{"formula": "Pd8AgGe2", "sg": "C2/m", "xc": "PBEsol", "DOS within ~0.4 eV of E_F [states/eV per atom]": 0.487}
{"formula": "Ga2Sn4BiAs", "sg": "Aem2, #39", "xc": "OFR2", "DOS within ~0.4 eV of E_F [states/eV per atom]": 0.149}
{"formula": "Pd5S5O3", "sg": "Cm, #8", "case": "fixed Ni5S5O3 cell", "xc": "HSEsol", "theoretical E_gap [eV]": 0.00}
{"formula": "Mg2Cd3S4Se", "sg": "I-4m2, #119", "xc": "AM05", "volume [Å³/atom]": 25.1}
{"formula": "Rb2KCrI6", "sg": "P-3m1, #164", "xc": "r2SCAN", "theoretical E_gap [eV]": 1.36}
{"formula": "indium monosulfide (InS)", "sg": "P63/mmc, #194", "case": "under 2 GPa pressure", "xc": "DD-r²SCANH", "theoretical E_g^dir [eV]": 2.103, "measured": "InS (Pnnm) at ambient pressure: smallest direct gap = 2.44 eV (single crystal, 300 K, optical measurements)"}
{"formula": "Mn5C3", "sg": "I4/mcm, #140", "case": "fixed Mn5B3 cell", "xc": "PBEsol+DMFT", "theoretical E_gap [eV]": 0.00}
{"formula": "MgZn2", "sg": "C2/c, #15", "case": "biaxially strained by +1.5% in the (001) plane", "xc": "WC", "volume [Å³/atom]": 16.0, "measured": "unstrained MgZn2 (P63/mmc): volume = 16.23 Å³/atom (diffraction)"}
{"formula": "Sc3Cu2Li", "sg": "P4/mmm, #123", "xc": "WC", "formation energy per atom [eV per atom]": -0.10}
{"formula": "TlCrF6", "sg": "R-3, #148", "case": "biaxially strained by +1.5% in the (0001) plane", "xc": "LDA", "highest spin moment of any atom [μ_B]": 2.343, "MAE (positive for easy axis) [meV atom⁻¹]": -0.004, "magneto-crystalline anisotropy energy (MAE) per volume (positive values favour an easy axis) [MJ/m³]": -0.051, "orbital magnetic moment of the most magnetic element [μ_B]": -0.046, "energy relative to the unstrained structure [meV atom⁻¹]": 0.756, "average in-plane stress (tensile positive) [GPa]": 0.607}
{"formula": "HfSc2Zn3", "sg": "P4/mmm", "xc": "PBEsol", "remark": "without LO-TO splitting", "top zone-centre optical mode [cm⁻¹]": 216}
{"formula": "zirconium titanate (ZrTiO4)", "sg": "P-421m, #113", "case": "[001] axis strained uniaxially by +2%", "xc": "PBEsol", "remark": "doubtful", "electron effective mass [m_0]": 1.24}